Calculated properties

| Crystal | Symmetry | System | experiment | Functional | Remark | Result |
|---|---|---|---|---|---|---|
| cubic ZrO₂ | - | - | - | SevenNet-l3i5 (machine-learned potential) | - | total energy with respect to the P21/c structure 69.89 meV/atom |
| tetragonal CaO₂ | I4/mmm | - | density 3.23 g/cm³, a = 3.54, c = 5.91 Å (C11) | r2SCAN | - | density 3.308 g/cm3; mean nearest-neighbour distance 1.817 Å; lattice constant a 3.282 Å; c-axis length 6.717 Å; avg. NN distance at the Ca site (10 neighbors) 2.473 Å |
| Ga4PSb3 | Amm2 | - | - | PBE | - | average volume per atom 27.6 Å3/atom |
| SrCaCd4Sb4 | P-3m1 | +1% biaxial strain in the (0001) plane, other dimensions held | - | WC | - | DOS at the Fermi level 0.022 states/eV per atom |
| PbSnF4 | R-3m | - | PbSnF4 (tetragonal, P4/nmm): density 6.57 g/cm³ (X-ray density) | PBEsol | - | density 6.699 g/cm3; mean nearest-neighbour distance 2.511 Å; lattice constant a 4.131 Å; c-axis length 20.22 Å; avg. NN distance at the Pb site (8 neighbors) 2.545 Å |
| ScCl3 | R-3 | +3% biaxial strain in the (0001) plane | unstrained ScCl3 (R-3): volume 26.11 Å³/atom (293 K, diffraction) | r2SCAN+rVV10 | - | average volume per atom 26.9 Å3/atom |
| tetragonal TiSnPb₂O₆ | P4/mmm | - | - | r2SCAN | - | theoretical electronic band gap 2.20 eV |
| rhombohedral ordered In₀.₅Al₀.₅P | R3m | - | - | LDA | - | hole effective mass (harmonic mean over directions) 0.255 m_0 |
| rhombohedral Mn₃NiLi₂O₈ | R3̄m | (0001) biaxial strain, ε_∥ = +1%, ε_⊥ = 0 | - | HSE06 | not the ground state | theoretical electronic band gap 2.21 eV |
| TiBr₂ | - | 2D slab, uniaxially strained by -1.2% along a shortest lattice vector | - | SevenNet-0 (machine-learned potential) | - | E_strained − E_unstrained 0.659 meV/atom; uniaxial membrane stress (negative in compression) -0.487 N/m |
| Pb3HfTi2S9 | Cmmm | - | - | PBEsol | - | average volume per atom 22.3 Å3/atom |
| monoclinic ordered Mg₀.₂₅Cd₀.₂₅Zn₀.₅O | Pm | +4.5% [100]/[010] shear strain | - | r2SCAN | - | theoretical E_g (direct) 1.185 eV |
| orthorhombic GeS | Cmcm | - | GeS (Pnma): band gap 1.65 eV | rev-vdW-DF2 | - | theoretical electronic band gap 0.42 eV |
| trigonal Cr₂Si | P3̄m1 | -1.6% biaxial strain parallel to (112̄0) | - | PET-OMat-S (machine-learned potential) | - | E_strained − E_unstrained 5.646 meV/atom; avg. in-plane stress (+ = tension) -4.976 GPa |
| tetragonal ScMgS₂I | I4̄m2 | -0.75% biaxial strain parallel to (001) | - | PBE0 | - | theoretical E_g (direct) 3.956 eV |
| rhombohedral MgGeN₂ | R3m | - | - | PBE | doubtful: the gap is so narrow that the bands may be inverted | conduction-band effective mass 0.12 m_0 |